Calculations on HgCu2GeSeS3 (Cm) with DFT (r2SCAN) yield an average volume per atom of 20.7 Å³/atom.
Measurements on Na2SO4 (Cmcm) find a volume of 12.57 Å³/atom (diffraction). With DFT (r2SCAN), we obtain for Na2SO4 (Fd-3m) an average volume per atom of 11.2 Å³/atom.